{"formula": "HfS2Br2", "sg": "C2/m", "xc": "DFT (LDA)", "calculated band gap E_g [eV]": 1.50}
{"formula": "Cu2Co5Ru", "sg": "Immm", "xc": "DFT (LDA)", "electronic density of states near the Fermi level (within about 0.2 eV) [states/eV per atom]": 1.402, "spin polarization near the Fermi level [%]": -43.79, "largest single-site spin moment (m_max) [μ_B]": 1.438}
{"formula": "Ga2Fe", "sg": "Fddd", "xc": "hybrid DFT (HSE06)", "calculated minimum direct band gap [eV]": 1.137}
{"formula": "L21 AlCo2Mn", "xc": "DFT-PBEsol", "electronic density of states near the Fermi level (within about 0.2 eV) [states/eV per atom]": 0.520, "avg. Fermi velocity v_F [10⁵ m/s]": 1.632, "spin polarization near the Fermi level [%]": 84.78, "G_VRH [GPa]": 111.9, "aggregate Young's modulus Y (VRH) [GPa]": 286.0, "C11 [GPa]": 296.0}
{"formula": "Ir2Eu6N6O", "sg": "R-3", "xc": "PBE+U", "volume [A^3/atom]": 17.8}
{"formula": "IrAsTe", "sg": "Pca21", "xc": "optB88-vdW", "remark": "doubtful: it includes the strain energy of another functional's geometry", "ΔE_f [eV atom⁻¹]": -0.23}
{"formula": "ordered Cd0.75Mg0.25S0.5Te0.5", "sg": "Pmm2", "case": "(100) biaxial strain, ε = -0.8%", "xc": "BLYP+D3", "volume [A^3/atom]": 29.0}
{"formula": "C28H30O2S2", "sg": "P-1", "case": "at 2 GPa", "measured": "C28H30O2S2 (P-1) at ambient pressure: volume 9.95 Å³/atom (293 K, diffraction)", "xc": "rVV10", "volume [A^3/atom]": 8.3}
{"formula": "NiIrLaCa", "sg": "Amm2", "xc": "DFT (LDA)", "remark": "doubtful: it includes the strain energy of another functional's geometry", "ΔE_f [eV atom⁻¹]": -0.38}
{"formula": "La2GeCl2", "sg": "R-3m", "xc": "HSE06+D3", "unit-cell edge length a [angstrom]": 4.356, "c-axis length [angstrom]": 28.49, "mass density [g/cm³]": 4.484, "nearest-neighbor distance averaged over all atoms [angstrom]": 2.972, "shortest center-to-vertex distance in the La coordination polyhedron [angstrom]": 2.954, "largest La–ligand distance in the first coordination shell [angstrom]": 3.044}
{"formula": "V2Ni3Pd3", "sg": "Fmmm", "xc": "DFT-PBEsol", "electronic density of states near the Fermi level (within about 0.2 eV) [states/eV per atom]": 1.157, "spin polarization near the Fermi level [%]": 93.53, "G_VRH [GPa]": 100.0, "aggregate Young's modulus Y (VRH) [GPa]": 260.3, "largest single-site spin moment (m_max) [μ_B]": 1.124, "Poisson's ratio (Voigt–Reuss–Hill average)": 0.301}
{"formula": "SnCd3Pb2Se6", "sg": "P3m1", "xc": "LAK", "median photon energy of the optical transitions [eV]": 3.175}
{"formula": "dihafnium silicide (Hf2Si)", "sg": "Pnma", "measured": "Hf2Si (I4/mcm): formation enthalpy -190 kJ/mol (298 K)", "xc": "SevenNet-0 (machine-learned potential)", "ΔE_f [eV atom⁻¹]": -0.67}
{"formula": "Mo6Ta5Nb", "sg": "Immm", "case": "6 GPa", "xc": "BEEF-vdW", "calculated band gap E_g [eV]": 0.00}
{"formula": "Fr2AsOF5", "sg": "I4mm", "xc": "HISS", "calculated minimum direct band gap [eV]": 6.201}
{"formula": "Ni2PtCoSi4", "sg": "Amm2", "case": "Amm2 ordering, 60% unlike pairs", "xc": "HISS", "electronic density of states near the Fermi level (within about 0.4 eV) [states/eV per atom]": 0.195}
{"formula": "WPbSSe3", "sg": "Pm", "xc": "r2SCAN+rVV10", "volume [A^3/atom]": 24.7}
{"formula": "Pd2Co3Pt2Ni", "sg": "I-4m2", "xc": "DFT (r2SCAN)", "magnetic moment per atom [μB/atom]": 1.11}
{"formula": "ZnMg5S4TeSe", "sg": "Pm", "xc": "DFT-PBEsol", "hole effective mass (harmonic mean over directions) [m_e]": 0.515}
{"formula": "CuNi2Ti3", "sg": "P-3m1", "xc": "SCAN+rVV10", "calculated band gap E_g [eV]": 0.00}
{"formula": "silicon(IV) oxide (SiO2)", "sg": "Ia-3d", "measured": "SiO2 (phase not stated): band gap 8.8 eV (approximate value)", "xc": "DD-PBE0", "calculated band gap E_g [eV]": 10.63}
{"formula": "TaWMo2C4", "sg": "P3m1", "case": "+1% biaxial strain in the (0001) plane", "xc": "DFT-PBEsol", "electronic density of states near the Fermi level (within about 0.2 eV) [states/eV per atom]": 0.340, "energy relative to the unstrained structure [meV/atom]": 5.009, "mean in-plane normal stress in the tension-positive convention [GPa]": 7.650}
{"formula": "RhNaS2", "sg": "P-3m1", "xc": "WC", "average electron effective mass [m_e]": 0.36}
{"formula": "Ni5Fe", "sg": "P4/mmm", "case": "(001) biaxial strain, ε = +1%", "xc": "DFT (r2SCAN)", "calculated band gap E_g [eV]": 0.00}
{"formula": "PbAu3Sr", "sg": "P4/nmm", "xc": "SevenNet-0 (machine-learned potential)", "ΔE_f [eV atom⁻¹]": -0.37}
{"formula": "Nb2VS3Se3", "sg": "P3m1", "case": "fixed TaNb2S3Se3 cell", "xc": "DFT (LDA)", "magnetic moment per atom [μB/atom]": 0.10}
{"formula": "V3TaCs4N8", "sg": "P-4m2", "xc": "MACE-MPA-0 (machine-learned potential)", "G_VRH [GPa]": 30.66, "aggregate Young's modulus Y (VRH) [GPa]": 83.96, "Poisson's ratio (Voigt–Reuss–Hill average)": 0.369, "polycrystalline longitudinal elastic wave velocity v_l [km s⁻¹]": 5.304, "isotropic aggregate V_S [km s⁻¹]": 2.416, "Debye temperature from elastic wave velocities [K]": 302.2}
{"formula": "Al2Co4MoTa", "sg": "P4/mmm", "xc": "DFT (LDA)", "electronic density of states near the Fermi level (within about 0.2 eV) [states/eV per atom]": 0.964, "spin polarization near the Fermi level [%]": -28.68, "largest single-site spin moment (m_max) [μ_B]": 0.805}
{"formula": "ordered Zn0.5Mg0.5Se", "sg": "Cm", "case": "Cm ordering", "xc": "DFT (r2SCAN)", "ΔE_f [eV atom⁻¹]": -1.14}
{"formula": "CoCaS2O8", "sg": "C2/m", "case": "parallel spin alignment", "xc": "PBEsol+SOC", "largest single-site spin moment (m_max) [μ_B]": 2.604, "largest orbital moment magnitude on any atom [μ_B]": 0.123}
{"formula": "Bi2CuAuO2Se2", "sg": "P-4m2", "xc": "revTPSS", "remark": "doubtful: it includes the strain energy of another functional's geometry", "ΔE_f [eV atom⁻¹]": -0.60}
{"formula": "MnCu2Ga", "sg": "P4/mmm", "xc": "DFT-PBEsol", "remark": "not the ground state; doubtful: it relaxed to a cell whose proportions differ from the given one's by over 8%", "ΔE (vs. Fm-3m phase) [meV/atom]": -5.50, "Poisson's ratio (Voigt–Reuss–Hill average)": 0.300, "polycrystalline longitudinal elastic wave velocity v_l [km s⁻¹]": 5.250, "isotropic aggregate V_S [km s⁻¹]": 2.805, "Debye temperature from elastic wave velocities [K]": 405.6}